Simulation summary

antifluorite Li2Se (Fm-3m); DFT-PBE; unit-cell edge length a: 6.006 angstrom; mass density: 2.846 g/cc; mean NN distance: 2.601 angstrom; mean nearest-neighbour (NN) distance of lithium for a coordination number of 4: 2.601 angstrom [experimental value: a = 6.017 Å (antifluorite), density 2.91 g/cm³]
Li2TiF6 (P42/mnm); DFT-r2SCAN; unit-cell edge length a: 4.623 angstrom; cell parameter along the c axis: 8.876 angstrom; mass density: 3.077 g/cc; mean NN distance: 1.901 angstrom; minimum nearest-neighbour distance: 1.872 angstrom [experimental value: a = 4.63 Å (trirutile)]
Ta2NbSi6 (C222); DFT-PBE; unit-cell edge length a: 4.807 angstrom; unit-cell parameter b: 8.329 angstrom; cell parameter along the c axis: 6.600 angstrom
K2Ba3Sr3 (R3m); DFT-PBE; unit-cell edge length a: 7.074 angstrom; cell parameter along the c axis: 34.65 angstrom; mass density: 2.498 g/cc; mean NN distance: 4.301 angstrom; minimum nearest-neighbour distance: 4.291 angstrom
Sc4AlInN6 (Cmmm); DFT-PBE; unit-cell edge length a: 4.493 angstrom; unit-cell parameter b: 13.45 angstrom; cell parameter along the c axis: 4.487 angstrom
InAlNSb (R3m), germanium replacing antimony (Ge_Sb), site fraction 1/7; DFT-r2SCAN; unit-cell edge length a: 3.873 angstrom; cell parameter along the c axis: 19.55 angstrom; mean dopant-site bond length (CN = 4): 2.474 angstrom; ΔV_atom/V_atom: -2.254 %
ScNbIr6B (F-43m), tin replacing niobium (Sn_Nb), site fraction 1/4; DFT-PBE; unit-cell edge length a: 8.055 angstrom; mean dopant-site bond length (CN = 12): 2.902 angstrom; ΔV_atom/V_atom: 0.606 %
SiC (R3m), biaxially strained by -1% in the (111) plane; DFT-PBE; unit-cell edge length a: 3.065 angstrom; cell parameter along the c axis: 7.617 angstrom
Si3C (R3m); DFT-r2SCAN; unit-cell edge length a: 3.400 angstrom; cell parameter along the c axis: 17.59 angstrom
Sn2Si2CGe3 (Pm), Sb substituting for Sn (next to 2 C), 12.5% Sb; DFT-PBEsol; unit-cell edge length a: 5.522 angstrom; unit-cell parameter b: 3.967 angstrom; cell parameter along the c axis: 7.785 angstrom; mean dopant-site bond length (CN = 2): 2.349 angstrom; ΔV_atom/V_atom: 0.356 %
K2MgH4 (I4/mmm), europium replacing potassium (Eu_K), (001)-oriented, in-plane biaxial strain of +3.6%, 1 of 18 sites doped; DFT-PBEsol; unit-cell edge length a: 4.135 angstrom; cell parameter along the c axis: 13.15 angstrom; mean dopant-site bond length (CN = 9): 2.535 angstrom; ΔV_atom/V_atom: -0.199 %
Ag4Br3Cl (Pm-3m), lead replacing silver (Pb_Ag) (next to 4 Br and 2 Cl), site fraction 1/16; DFT-PBE; unit-cell edge length a: 5.850 angstrom; mean dopant-site bond length (CN = 6): 3.001 angstrom; ΔV_atom/V_atom: 3.375 %
CdTeMoO6 (P-421m), Al substituting for Cd, 1 in 4; PBE+D3(BJ); unit-cell edge length a: 5.232 angstrom; cell parameter along the c axis: 8.935 angstrom; mean dopant-site bond length (CN = 4): 1.840 angstrom; ΔV_atom/V_atom: -3.983 %
Ni4GeSi3 (R3); DFT-r2SCAN; unit-cell edge length a: 6.358 angstrom; cell parameter along the c axis: 7.907 angstrom; mass density: 7.048 g/cc; mean NN distance: 2.351 angstrom; mean nearest-neighbour (NN) distance of germanium for a coordination number of 7: 2.444 angstrom
InAl2BSb4 (R3m), Be substituting for B, 1 in 4; DFT (LDA); unit-cell edge length a: 4.210 angstrom; cell parameter along the c axis: 42.20 angstrom; mean dopant-site bond length (CN = 4): 2.526 angstrom; ΔV_atom/V_atom: 0.317 %
γ′-TaCo3; DFT-PBEsol; unit-cell edge length a: 3.597 angstrom; mass density: 12.77 g/cc; mean NN distance: 2.543 angstrom; minimum nearest-neighbour distance: 2.543 angstrom [experimental value: a = 3.647 Å (295 K), density 12.25 g/cm³ (α, Cu3Au type, X-ray density, metastable phase, X-ray diffraction)]
PdSeS (P21/c), Sb substituting for S, 1 in 8; rVV10; unit-cell edge length a: 5.877 angstrom; unit-cell parameter b: 5.957 angstrom; cell parameter along the c axis: 7.201 angstrom; mean dopant-site bond length (CN = 3): 2.593 angstrom; ΔV_atom/V_atom: -1.675 %
CdZnO2 (P3m1), Cu substituting for Zn (site 2 of 2), 1 in 8; DFT-PBE; unit-cell edge length a: 3.449 angstrom; cell parameter along the c axis: 11.29 angstrom; mean dopant-site bond length (CN = 4): 2.043 angstrom; ΔV_atom/V_atom: -0.159 %
Mg2H2O3 (P-3m1), nitrogen replacing oxygen (N_O) (6-fold site), site fraction 1/12; r2SCAN+D3(BJ); unit-cell edge length a: 3.071 angstrom; cell parameter along the c axis: 7.182 angstrom; mean dopant-site bond length (CN = 6): 2.163 angstrom; ΔV_atom/V_atom: 2.017 %
NaLaBiI (P4/mmm); DFT-PBE; unit-cell edge length a: 4.656 angstrom; cell parameter along the c axis: 6.692 angstrom
Mo4S3Se2Te3 (Cm), iodine replacing tellurium (I_Te) (site 3 of 3), site fraction 1/6; PBE+D3(BJ); unit-cell edge length a: 26.55 angstrom; unit-cell parameter b: 3.303 angstrom; cell parameter along the c axis: 5.665 angstrom; mean dopant-site bond length (CN = 3): 2.770 angstrom; ΔV_atom/V_atom: -0.297 %
V3Sb2 (R-3m); DFT-r2SCAN; unit-cell edge length a: 5.492 angstrom; cell parameter along the c axis: 20.45 angstrom; mass density: 7.395 g/cc; mean NN distance: 2.654 angstrom; mean nearest-neighbour (NN) distance of antimony for a coordination number of 6: 2.753 angstrom [experimental value: a = 5.554, c = 20.337 Å (295 K, powder XRD), density 7.27 g/cm³ (Fe3Sn2 type, X-ray density, X-ray diffraction)]
InGa3Te2Se2 (P3m1); r2SCAN+D3(BJ); unit-cell edge length a: 3.988 angstrom; cell parameter along the c axis: 16.65 angstrom
Ti2Mo2CN (I-4m2); DFT-PBEsol; unit-cell edge length a: 4.196 angstrom; cell parameter along the c axis: 8.421 angstrom; mass density: 7.026 g/cc; mean NN distance: 2.014 angstrom; minimum nearest-neighbour distance: 1.992 angstrom
2H-TaS2 (P63/mmc); PBE+D3(BJ); unit-cell edge length a: 3.301 angstrom; cell parameter along the c axis: 11.71 angstrom; mass density: 7.365 g/cc; mean NN distance: 2.468 angstrom; average interlayer distance d: 5.855 angstrom [experimental value: a = 3.315, c = 12.1 Å (2s), density 6.86 g/cm³ (hexagonal)]
MgZnO2 (P3m1), biaxially strained by +2.4% in the (0001) plane; DFT-PBE; unit-cell edge length a: 3.379 angstrom; cell parameter along the c axis: 5.063 angstrom
ThMn2Ge2 (I4/mmm); DFT-PBEsol; unit-cell edge length a: 3.982 angstrom; cell parameter along the c axis: 10.69 angstrom; mass density: 9.549 g/cc; mean NN distance: 2.547 angstrom; minimum nearest-neighbour distance: 2.407 angstrom [experimental value: a = 4.085, c = 10.924 Å (ThCu2Si2 type, 293 K)]
AuI (P42/ncm), biaxially strained by +3% in the (001) plane; PBE+D3(BJ); unit-cell edge length a: 4.398 angstrom; cell parameter along the c axis: 13.47 angstrom [experimental value: unstrained AuI (tetragonal, P42/ncm): a = 4.35, c = 13.73 Å (powder)]
Ge2Si (Pmn21), gallium replacing germanium (Ga_Ge) (next to 3 Ge and 1 Si), site fraction 1/16; DFT (LDA); unit-cell edge length a: 3.925 angstrom; unit-cell parameter b: 11.80 angstrom; cell parameter along the c axis: 5.540 angstrom; mean dopant-site bond length (CN = 4): 2.400 angstrom; ΔV_atom/V_atom: 0.144 %
rock-salt TaC; DFT-PBE; unit-cell edge length a: 4.479 angstrom; mass density: 14.27 g/cc; mean NN distance: 2.239 angstrom; mean nearest-neighbour (NN) distance of carbon for a coordination number of 6: 2.239 angstrom [experimental value: a = 4.453 Å (B1 (NaCl type)), density 14.5 g/cm³ (cubic, 293 K)]
Mg3ZnS4 (Pm-3m); DFT-PBE; unit-cell edge length a: 5.195 angstrom
Mg2Cd2SeTe3 (Pmmm); DFT-r2SCAN; unit-cell edge length a: 4.159 angstrom; unit-cell parameter b: 5.957 angstrom; cell parameter along the c axis: 8.413 angstrom